{"formula": "infinite-layer CuSrO₂", "case": "(001) plane strained biaxially by -0.8%", "measured": "unstrained CuSrO2 (Cmcm): highest zone-centre phonon 580 cm⁻¹ (single crystal, polarized far-infrared reflectivity fit)", "xc": "HSE", "remark": "without LO-TO splitting", "highest-frequency Γ mode without LO–TO splitting [cm^-1]": 540}
{"formula": "monoclinic Sn₄HgCd₃S₄", "sg": "Cm", "xc": "GGA-PBEsol", "D_calc [g cm⁻³]": 6.532, "avg. NN distance r_NN [Å]": 2.674, "lattice parameter along the a axis [Å]": 11.98, "b-axis lattice constant [Å]": 7.935, "c lattice constant [Å]": 7.227, "angle between the a and c axes of the conventional cell [deg]": 122.4}
{"formula": "hexagonal Zn₄Sc₃Si₂", "sg": "P6̄2m", "xc": "TM", "remark": "doubtful: it includes the strain energy of another functional's geometry", "formation energy per atom [eV/atom]": -0.62}
{"formula": "cubic SnI₄ (tin tetraiodide)", "sg": "P4̄3m", "xc": "rev-vdW-DF2", "remark": "without LO-TO splitting", "highest-frequency Γ mode without LO–TO splitting [cm^-1]": 192}
{"formula": "tetragonal Al₂GaPtCa", "sg": "I4mm", "xc": "HSE", "cell volume per atom [Å³ per atom]": 19.4}
{"formula": "Sr2CuIrIn4", "sg": "Amm2", "xc": "GGA-PBEsol", "remark": "without LO-TO splitting", "highest-frequency Γ mode without LO–TO splitting [cm^-1]": 159}
{"formula": "orthorhombic ZnHg₂CdTe₄", "sg": "Amm2", "xc": "rev-vdW-DF2", "cell volume per atom [Å³ per atom]": 33.9}
{"formula": "orthorhombic TiCdCu₂S₂Se₂", "sg": "Fmm2", "xc": "r²SCAN", "theoretical direct band gap [eV]": 0.901}
{"formula": "tetragonal HgNi₂Sc₃", "sg": "P4/mmm", "xc": "GGA-PBEsol", "remark": "without LO-TO splitting", "highest-frequency Γ mode without LO–TO splitting [cm^-1]": 255}
{"formula": "trigonal Mg₅SrP₄", "sg": "P3̄m1", "xc": "SevenNet-0+D3(BJ) (machine-learned potential)", "bulk modulus [GPa]": 64}
{"formula": "rock-salt yttrium mononitride", "sg": "Fm3̄m", "xc": "MACE-MPA-0 (machine-learned potential)", "remark": "without LO-TO splitting", "highest-frequency Γ mode without LO–TO splitting [cm^-1]": 198}
{"formula": "NaAgTl2S2Se2", "sg": "C2", "xc": "r²SCAN", "electron effective mass m* [mₑ]": 0.10}
{"formula": "orthorhombic GaScN₂", "sg": "Amm2", "xc": "HSE", "formation energy per atom [eV/atom]": -1.03}
{"formula": "tetragonal Pt₃Nb", "sg": "P4/mmm", "case": "lattice fixed to that of MoPt₃", "xc": "AM05", "mean density of states in a window of roughly ±0.2 eV centred on E_F [states/eV per atom]": 0.765, "average v_F [10⁵ m/s]": 5.666}
{"formula": "rhombohedral Bi₂BeKCs₃", "sg": "R3m", "xc": "GGA-PBEsol", "polycrystalline longitudinal sound velocity [km/s]": 2.021, "S-wave velocity of the polycrystalline material [km/s]": 1.060, "Debye temperature from elastic wave velocities [K]": 97.11}
{"formula": "tetragonal Mo₂TiNb₂", "sg": "I4/mmm", "xc": "GGA-PBEsol", "product of resistivity and electron mean free path in the ab plane [10⁻¹⁶ Ω m²]": 5.274, "bulk resistivity × MFP, c direction [10⁻¹⁶ Ω m²]": 8.731, "polycrystalline Poisson's ratio ν (Hill average)": 0.358, "polycrystalline longitudinal sound velocity [km/s]": 5.661, "S-wave velocity of the polycrystalline material [km/s]": 2.663, "Debye temperature from elastic wave velocities [K]": 352.2}
{"formula": "orthorhombic AuCuIn₂", "sg": "Amm2", "xc": "GGA-PBEsol", "mean density of states in a window of roughly ±0.2 eV centred on E_F [states/eV per atom]": 0.336}
{"formula": "Hf3PtSe8", "sg": "P-3m1", "case": "-1.6% biaxial strain in the (0001) plane", "xc": "DFT-LDA", "remark": "doubtful: the gap is so narrow that the bands may be crossed or inverted", "theoretical direct band gap [eV]": 0.994}
{"formula": "Pd5AuCu2", "sg": "I4/mmm", "xc": "GGA-PBEsol", "cell volume per atom [Å³ per atom]": 14.1}
{"formula": "monoclinic HgK₂SiS₃Se", "sg": "Cm", "xc": "WC", "formation energy per atom [eV/atom]": -0.81}
{"formula": "anatase hafnium dioxide", "case": "-1% uniaxial deformation along [001]", "measured": "unstrained HfO2 (P21/c): volume 11.53 Å³/atom (diffraction)", "xc": "GGA-PBEsol", "cell volume per atom [Å³ per atom]": 13.7}
{"formula": "tetragonal CuMgCa", "sg": "I4mm", "xc": "SCAN", "cell volume per atom [Å³ per atom]": 22.0}
{"formula": "orthorhombic AlCuMo", "sg": "Imma", "xc": "EAM (force field)", "wavenumber of the lowest-lying optical phonon at the Brillouin zone centre (negative if imaginary) [cm^-1]": 30.49}
{"formula": "fct PtCo", "case": "-2.4% uniaxial deformation along [110]", "measured": "unstrained PtCo (P4/mmm): volume 13.34 Å³/atom (diffraction)", "xc": "MEAM (force field)", "cell volume per atom [Å³ per atom]": 13.5}
{"formula": "monoclinic In₃AlSi₂S₂", "sg": "C2", "xc": "r²SCAN", "avg. distance from Al to its 4 NNs [Å]": 2.398, "avg. distance from In to its 4 NNs [Å]": 2.616}
{"formula": "Ti2InAlC", "sg": "P4/mmm", "xc": "PBEsol+DMFT", "largest long-lived d-shell local moment in the paramagnetic state [μB]": 0.183, "largest instantaneous d-shell magnetic moment [μB]": 1.614, "QP mass enhancement": 1.207}
{"formula": "monoclinic Fe₂MgO₃", "sg": "C2/m", "case": "P = 3 GPa", "xc": "optB88-vdW", "remark": "not the ground state", "mean density of states in a window of roughly ±0.4 eV centred on E_F [states/eV per atom]": 0.657, "maximum atom-resolved spin moment [μB]": 3.391}
{"formula": "hexagonal NbB₄", "sg": "P6₃/mmc", "xc": "r²SCAN", "cell volume per atom [Å³ per atom]": 8.8}
{"formula": "rhombohedral La₂MgSiO₆", "sg": "R3̄", "xc": "BEEF-vdW", "theoretical E_gap [eV]": 3.99}
{"formula": "RbCd5", "sg": "P6/mmm", "xc": "GGA-PBEsol", "bulk modulus [GPa]": 33}
{"formula": "tetragonal ZnCdS₂", "sg": "I4̄2d", "xc": "vdW-DF-cx", "remark": "doubtful: it includes the strain energy of another functional's geometry", "formation energy per atom [eV/atom]": -0.77}
{"formula": "hexagonal AgZnSr", "sg": "P6̄m2", "xc": "r²SCAN", "cell volume per atom [Å³ per atom]": 26.1}